{"formula": "NbVO5", "sg": "P21/m", "xc": "HSE06 hybrid DFT", "calculated widest gap near the Fermi level [eV]": 3.526, "calculated gap between filled and empty levels [eV]": 3.526}
{"formula": "monoclinic Ba2SiSe4", "sg": "#11", "case": "point defect Sn_{Si}, substitution level 1/4", "xc": "r2SCAN+rVV10", "calculated widest gap near the Fermi level [eV]": 2.275, "calculated gap between filled and empty levels [eV]": 2.275}
{"formula": "cubic BaZrO3", "sg": "#221", "case": "point defect Ir_{Zr}, substitution level 1/8", "xc": "r2SCAN+rVV10", "remark": "doubtful: the run may have ended in a false, metastable or unconverged electronic or spin state", "calculated widest gap near the Fermi level [eV]": 2.473, "calculated gap between filled and empty levels [eV]": 0.000, "measured": "undoped BaZrO3 (cubic perovskite, Pm-3m): band gap 5.33 eV"}
{"formula": "ZrMoSe4", "case": "point defect As_{Se} (next to 2 Mo and 1 Zr) in a sheet, substitution level 1/24", "xc": "GFN1-xTB (tight binding)", "remark": "doubtful: a missing or small moment may come from starting with too little spin, or none", "calculated widest gap near the Fermi level [eV]": 0.330, "calculated gap between filled and empty levels [eV]": 0.000}
{"formula": "tetragonal KNaMg2P2", "sg": "#99", "case": "point defect V_{P}⁰ (site 1 of 2), supercell of 24 atoms", "xc": "PBEsol+D3(BJ)", "remark": "doubtful", "calculated widest gap near the Fermi level [eV]": 0.677}
{"formula": "monoclinic Ag2FeSiS4", "sg": "#7", "case": "point defect In_{Si}, substitution level 1/4", "xc": "HSE06 hybrid DFT", "remark": "doubtful", "calculated widest gap near the Fermi level [eV]": 1.519}
{"formula": "K7TaAs4", "sg": "Pmn21", "case": "neutral As vacancy (8-fold site), 24-atom cell", "xc": "HSE06 hybrid DFT", "calculated widest gap near the Fermi level [eV]": 0.687, "calculated gap between filled and empty levels [eV]": 0.687, "net spin moment of the cell [μB]": 1, "largest spin moment on one atom [μB]": 0.293, "measured": "undoped K7TaAs4 (Pmn21): band gap 1.8 eV"}
{"formula": "Ag2ZnSiO4", "sg": "Pc", "case": "As substituting for Si, 1 in 4", "xc": "r2SCAN meta-GGA", "calculated widest gap near the Fermi level [eV]": 0.815, "calculated gap between filled and empty levels [eV]": 0.000}
{"formula": "monoclinic Ga4BNP4", "sg": "#8", "case": "point defect V_{P}⁰ (site 1 of 4), supercell of 30 atoms", "xc": "r2SCAN+D4", "calculated widest gap near the Fermi level [eV]": 0.470, "calculated gap between filled and empty levels [eV]": 0.470}
{"formula": "monoclinic Pb4Sn3Se2Te5", "sg": "#8", "case": "point defect V_{Sn}⁰ (site 3 of 3), supercell of 42 atoms", "xc": "DFT (PBEsol)", "calculated widest gap near the Fermi level [eV]": 0.263, "calculated gap between filled and empty levels [eV]": 0.000}
{"formula": "orthorhombic BeSiN2", "sg": "#33", "case": "point defect Mo_{Si}, substitution level 1/8", "xc": "r2SCAN meta-GGA", "remark": "doubtful", "calculated widest gap near the Fermi level [eV]": 2.005}
{"formula": "Na3InCl6", "sg": "R3", "case": "neutral Cl interstitial, 30-atom cell", "xc": "HSE06 hybrid DFT", "calculated widest gap near the Fermi level [eV]": 2.410, "calculated gap between filled and empty levels [eV]": 2.410, "net spin moment of the cell [μB]": 1, "largest spin moment on one atom [μB]": 0.435}